crystal	space group	system	method	remark	result	observed
Ag5Al4	P-1	-0.75% uniaxial strain along [001]	r2SCAN	-	longest Ag bond length in the first coordination shell 2.991 Å; average Poisson strain 0.253 %	-
ZrMo2O8	P-3m1	-	TM	-	CBM effective mass 0.85 m₀	-
TaSe2	Fmm2	-	r²SCAN+D3(BJ)	-	average volume per atom 22.4 Å^3/atom	TaSe2 (P63/mmc): volume = 21.67 Å³/atom (diffraction)
V2Pd3Au3	Fmmm	-	PBEsol	-	polycrystalline longitudinal elastic wave velocity vl 4.459 km s⁻¹; transverse wave speed cT in a polycrystalline solid 2.178 km s⁻¹; θD from elastic constants 293.6 K	-
C10H4N2S2	P-1	-	HSE06+D3	-	theoretical smallest valence-to-conduction band gap at the same k-point 3.008 eV; reciprocal of the direction-averaged inverse hole effective mass 2.136 m₀	-
Y4Au3Zn	P4/mmm	-1% biaxial strain in the (001) plane	PBEsol	-	average volume per atom 22.0 Å^3/atom	-
Mo2FePt9	P4/mmm	-	PET-OMat-S (machine-learned potential)	-	Voigt–Reuss–Hill shear modulus 89.08 GPa; VRH-averaged elastic modulus E 236.3 GPa; stiffness matrix element C11 314.6 GPa; stiffness matrix element C12 185.5 GPa; stiffness matrix element C13 185.8 GPa; stiffness matrix element C33 301.0 GPa	-
Mn7Ru	Im-3m	-	PBEsol+SOC	-	theoretical band gap Eg 0.00 eV	-
TiV4Mo	F-43m	-	PBEsol	-	polycrystalline longitudinal elastic wave velocity vl 5.954 km s⁻¹; transverse wave speed cT in a polycrystalline solid 2.250 km s⁻¹; θD from elastic constants 315.1 K	-
Sc3CoZn2	P4/mmm	-	WC	-	density of states within about 0.2 eV of the Fermi energy 0.720 states/eV per atom; spin polarization ratio near the Fermi energy 3.10 %; largest atomic spin magnetic moment 0.666 Bohr magnetons	-
Ti6MnCo	I4/mmm	-	PBEsol	-	average volume per atom 14.5 Å^3/atom	-
Mg2Zn2SSe2Te	Amm2	-	MACE-MPA-0 (machine-learned potential)	without LO-TO splitting	top zone-centre optical mode 295 1/cm	-
GeSe2	P-3m1	-	vdW-DF3-opt1	-	E_f -0.12 eV/atom	GeSe2 (phase not stated): formation enthalpy = -93.2 kJ/mol, or -0.322 eV/atom (single crystal, 298.15 K, mean of two discrepant calorimetric methods, uncertainty 12 kJ/mol, fluorine combustion)
MnZn7	R-3m	-	SevenNet-0 (machine-learned potential)	-	E_f 0.01 eV/atom	-
LiY2Cu2	P4/mbm	-	PET-OMat-S (machine-learned potential)	without LO-TO splitting	top zone-centre optical mode 277 1/cm	-
VTe2	P6_3mc	at 2 GPa	rev-vdW-DF2	doubtful	largest atomic spin magnetic moment 0.631 Bohr magnetons; magnetocrystalline anisotropy energy E_MCA (positive favors an easy axis) -0.128 meV/atom; uniaxial magnetocrystalline anisotropy constant Ku (positive for easy axis) -0.863 MJ/m³	-
ilmenite CdSnO3	R-3	+2.4% uniaxial strain along [1-100]	PET-MAD-S 1.6 (machine-learned potential)	-	E_strain 4.060 meV/atom; stress along the uniaxial loading direction (positive for tension) 4.188 GPa	-
FrKAlAgCl6	F-43m	-	TM	-	average volume per atom 25.6 Å^3/atom	-
Zn3Pb5S8	Pm	-	revPBE0	-	theoretical band gap Eg 2.37 eV	-
U2OsC2	I4/mmm	+1.2% biaxial strain in the (001) plane	PET-OMat-S (machine-learned potential)	-	E_strain 4.613 meV/atom; average of the two in-plane principal stresses (tension taken as positive) 4.091 GPa	-
δ-Pd2Al3	-	-2% uniaxial strain along [1-100]	r2SCAN	-	average Poisson strain 0.553 %	-
CO2	Pa-3	-	HSE06+D3	-	average volume per atom 15.1 Å^3/atom	volume = 14.82 Å³/atom (150 K, diffraction)
LaZr2Pb	Cmcm	on the lattice of LaZr2Sn	HSE06	-	density of states within about 0.2 eV of the Fermi energy 0.615 states/eV per atom	-
YIn5AlN7	R3m	+1% biaxial strain in the (0001) plane	r2SCAN	-	lattice parameter along the a axis 3.306 Å; c-axis lattice parameter 55.51 Å; crystallographic density Dx 7.470 g/cm^3; avg. NN distance rNN 2.307 Å; shortest N–neighbor distance in the first coordination shell 2.196 Å; longest N bond length in the first coordination shell 2.363 Å	-
LaNiO2	P4/mmm	+0.8% uniaxial strain along [001]	r2SCAN	-	average volume per atom 13.2 Å^3/atom	-
Sc6Bi2SbSe3	C2/m	-	r2SCAN	-	lattice parameter along the a axis 6.962 Å; lattice constant b 12.06 Å; c-axis lattice parameter 7.061 Å; crystallographic density Dx 6.208 g/cm^3; avg. NN distance rNN 2.809 Å; cell angle beta (conventional cell) 109.2 deg	-
BaNiF6	R-3m	+4.5% biaxial strain in the (0001) plane, other dimensions held	LDA	-	theoretical smallest valence-to-conduction band gap at the same k-point 1.260 eV	-
SnC14Si	R3m	-	PBEsol	-	average volume per atom 7.3 Å^3/atom	-
HfTiVTa2C5	Pm	+0.8% biaxial strain in the (001) plane	r2SCAN	-	longest V bond length in the first coordination shell 2.311 Å; strain along the (001) plane normal -0.481 %	-
hcp Ni	P63/mmc	-	PET-OMat-S (machine-learned potential)	without LO-TO splitting	top zone-centre optical mode 292 1/cm	-
MgGa2SiAs4	Ama2	-	LC-ωPBE	doubtful: it includes the strain energy of another functional's geometry	ΔE relative to the I-42m configuration 58.50 meV/atom	-
Mn6IrCo	P4/mmm	-	OFR2	-	theoretical band gap Eg 0.00 eV	-